Compound & Symmetry & Case & Theory & Remark & CBM depth below vacuum [eV] & expt. \\
\hline
zinc monoselenide(110) surface & - & 11.9 Å film & PBEsol & - & 3.96 & electron affinity 4.12 eV ((110) face, photoemission ionisation energy minus band gap) \\
InGaSb2 & P3m1 & (11-20) surface, 4.5 Å film & PBEsol & - & 3.81 & - \\
gallium(III) antimonide & - & thin (110)-oriented layer, about 9 Å thick & RPBE+D3 & - & 3.89 & - \\
TiWO4(001) surface & P21/c & 9.9 Å film & r2SCAN & - & 4.66 & - \\
zinc-blende carborundum(110) surface & - & 10.9 Å film, hydrogen-capped & RPBE+D3 & - & 3.17 & - \\
stishovite (SiO2) & P42/mnm & (001) surface, 4.0 Å film & PBEsol & - & 4.95 & SiO2 (phase not stated): electron affinity 0.9 eV \\
ordered Hf0.5Ti0.5O2(100) surface & Pmn21 & 3.9 Å film & PBE & - & 3.24 & - \\
KAsF6 & R-3 & (11-20) surface, 7.4 Å film & HSE06@PBE & - & 3.32 & - \\
TaLaBa2O6(010) surface & C2/m & 9.2 Å film & HSE06@PBE & - & 2.61 & - \\
TiGe2O6 & C2 & (001) surface, 5.9 Å film & r2SCAN+rVV10 & - & 4.92 & - \\
aurous bromide & P42/ncm & atomically thin sheet, 2 layers & PBE+D3 & - & 3.16 & - \\
ordered In0.5Ga0.5P0.5As0.5(010) surface & Cm & 8.3 Å film & PW91 & - & 3.81 & - \\
AgYTe2(100) surface & P-421m & 3.5 Å film & PBEsol & - & 4.16 & - \\
3R-zirconium(II) chloride & - & atomically thin sheet, 1 layer & PBE+rVV10L & - & 3.04 & - \\
ditantalum pentoxide(010) surface & Cmmm & 19.5 Å film & PBEsol & - & 4.71 & Ta2O5 (phase not stated): electron affinity 3.2 eV \\
barium cuprate(001) surface & Cmcm & 4.0 Å film & r2SCAN & - & 3.25 & - \\
titanium trisulphide & P21/m & atomically thin sheet, 1 layer & rev-vdW-DF2 & - & 5.29 & - \\
InGaSSe & R3m & sheet, 3 layers & rSCAN & doubtful & 5.37 & - \\
ordered In0.5Ga0.5S(100) surface & Pmn21 & 9.4 Å film & HSE06@PBE & - & 4.25 & - \\
boron nitride & P-6m2 & atomically thin sheet, 4 layers & rVV10 & doubtful & 1.61 & BN (cubic, F-43m): electron affinity -0.3 eV \\
PdPtRb4C4(11-20) surface & P-3m1 & 8.0 Å film & revPBE & - & 1.02 & - \\
orthorhombic indium(II) sulfide(001) surface & - & 7.9 Å film & HSE06@PBE & - & 3.99 & - \\
Sc3BiSb4Se4Te8 & - & sheet & HSE06 & doubtful & 4.34 & - \\
rock-salt lithium iodide(110) surface & - & 4.3 Å film & PBEsol+D3 & - & 1.66 & LiI (Fm-3m): electron affinity 1.4 eV \\